Computed values

- intermetallic HfZr (No. 164), using the ZrTi cell parameters: PBEsol mean nearest-neighbor separation 2.996 Å, ⟨d⟩ from the Hf site to its 12 NNs 3.015 Å
- α-cobalt metal (No. 194): MACE-MPA-0 (machine-learned potential) volume per atom 10.9 Å³/atom [experiment: volume 11.07 Å³/atom (diffraction)]
- TiZrN2 (titanium zirconium nitride) (No. 123): PBE (remark: without LO-TO splitting) ω_max(Γ) 554 1/cm
- CdZnAl4O8 (cadmium zinc aluminum oxide) (No. 8), shear strain of +3.38% between the [010] and [100] directions: PBE+D3(BJ) calculated E_gap 2.04 eV
- carbon (No. 166), -0.5% [1-100] uniaxial strain: vdW-DF2 volume per atom 9.2 Å³/atom [experiment: unstrained C (Fd-3m): volume 5.67 Å³/atom (323 K, diffraction)]
- SiGe7 (No. 215), under biaxial strain of -1.5% in the (001) plane, other dimensions fixed: GFN1-xTB (tight binding) calculated minimum direct energy gap 0.211 eV
- ScPb2BiO6 (scandium lead bismuth oxide) (No. 225): SevenNet-l3i5 (machine-learned potential) enthalpy of formation -1.56 eV per atom
- Bi2Te2S (No. 166), +3.6% equibiaxial strain in (0001): r2SCAN+rVV10 (remark: doubtful: the gap is so narrow that the bands may be crossed or inverted) calculated E_gap 0.13 eV [experiment: unstrained Bi2Te2S (R-3m): band gap 0.22 eV (polycrystal, from the Seebeck coefficient against temperature)]
- Ta2WMo2 (Fmmm), -0.8% uniaxial strain along [001]: PBEsol cell length a 3.191 Å, b lattice parameter 4.573 Å, c-axis length 22.19 Å, density 15.14 g cm⁻³, mean nearest-neighbor separation 2.712 Å, shortest Mo nearest-neighbour distance 2.656 Å
- Na2Zn2SiSe (No. 99), +1.5% equibiaxial strain in (001): PBEsol volume per atom 20.8 Å³/atom
- GaAl6PAs6 (No. 44): PBE volume per atom 23.2 Å³/atom
- TaAlN (P4/nmm): r2SCAN+rVV10 calculated E_gap 0.00 eV